DFT results

Within r²SCAN+D3(BJ), Ta5S8 (tantalum sulfide) [C2/m] (at 1.5 GPa) is found to have a lattice constant a of 25.14 Å, a lattice constant b of 3.241 Å, a lattice constant c of 5.722 Å, a density of 8.465 g/cm³, a mean distance to the nearest neighbour of 2.442 Å and a shortest distance from S to its first shell of neighbours of 2.416 Å.
Within DFT-HSE06, cubic Hf3N4 (-1.2% uniaxial strain along [111]) is found to have a lattice constant a of 6.684 Å, a density of 13.16 g/cm³, a mean distance to the nearest neighbour of 2.188 Å, a shortest distance from Hf to its first shell of neighbours of 2.186 Å, a longest distance from Hf to its first shell of neighbours of 2.476 Å and a mean transverse strain of 0.360 %. Experiment gives unstrained Hf3N4 (I-43d) a = 6.702 Å (powder). Experiment gives unstrained Hf3N4 (cubic (c-Hf3N4), I-43d) a density of 13.06 g/cm³.
Within DFT-r2SCAN, Ta3V3N10 (tantalum vanadium nitride) [Amm2] (+0.5% biaxial strain in the (001) plane) is found to have a lattice constant a of 10.01 Å, a lattice constant b of 3.854 Å, a lattice constant c of 9.825 Å, a density of 7.319 g/cm³, a mean distance to the nearest neighbour of 1.906 Å and a shortest distance from Ta to its first shell of neighbours of 1.992 Å.
Within DFT-r2SCAN, HgMg7S6Se2 [P3m1] is found to have a lattice constant a of 4.073 Å, a lattice constant c of 26.60 Å, a density of 3.133 g/cm³ and a mean distance to the nearest neighbour of 2.468 Å.
NbWRuCo5 [Pmm2] was studied in DFT-r2SCAN, where its lattice constant a equals 3.621 Å, its lattice constant b equals 3.651 Å, its lattice constant c equals 7.261 Å, its density equals 11.63 g/cm³ and its mean distance to the nearest neighbour equals 2.532 Å.
Within DFT-PBEsol, BaScP2O8 [P-3m1] is found to have a lattice constant a of 5.267 Å, a lattice constant c of 7.375 Å, a density of 3.489 g/cm³ and a mean distance to the nearest neighbour of 1.692 Å.
AlAsS2 [P2/c] (at 3 GPa) was studied in DFT-r2SCAN, where its lattice constant a equals 7.869 Å, its lattice constant b equals 3.367 Å, its lattice constant c equals 5.846 Å, its density equals 3.677 g/cm³, its mean distance to the nearest neighbour equals 2.382 Å and its shortest distance from As to its first shell of neighbours equals 2.497 Å.
Within DFT-r2SCAN, Sn4GeTe5 [I4/mmm] is found to have a lattice constant a of 4.456 Å, a lattice constant c of 31.46 Å, a density of 6.304 g/cm³ and a mean distance to the nearest neighbour of 3.095 Å.
RbPbCl3 [R-3] was studied in DFT-HSE06, where its lattice constant a equals 7.755 Å, its lattice constant c equals 21.43 Å, its density equals 3.561 g/cm³, its mean distance to the nearest neighbour equals 2.927 Å, its shortest distance from Rb to its first shell of neighbours equals 3.262 Å and its longest distance from Rb to its first shell of neighbours equals 3.387 Å.
Within DFT-r2SCAN, intermetallic TaNb6 [I4/mmm] (+1.6% biaxial strain in the (001) plane) is found to have a lattice constant a of 3.356 Å, a lattice constant c of 22.72 Å, a density of 9.586 g/cm³, a mean distance to the nearest neighbour of 2.872 Å, a shortest distance from Ta to its first shell of neighbours of 2.879 Å and a longest distance from Ta to its first shell of neighbours of 2.879 Å.
ZnCdTe2 (zinc cadmium telluride) [P-4m2] was studied in DFT-r2SCAN, where its lattice constant a equals 4.462 Å, its lattice constant c equals 12.77 Å, its density equals 5.655 g/cm³, its mean distance to the nearest neighbour equals 2.725 Å, its shortest distance from Cd to its first shell of neighbours equals 2.817 Å and its longest distance from Cd to its first shell of neighbours equals 2.822 Å.
PdNi2Si2 (palladium nickel silicide) [I4/mmm] was studied in DFT-r2SCAN, where its lattice constant a equals 3.594 Å, its lattice constant c equals 10.04 Å, its density equals 7.166 g/cm³, its mean distance to the nearest neighbour equals 2.368 Å, its shortest distance from Si to its first shell of neighbours equals 2.264 Å and its longest distance from Si to its first shell of neighbours equals 2.268 Å.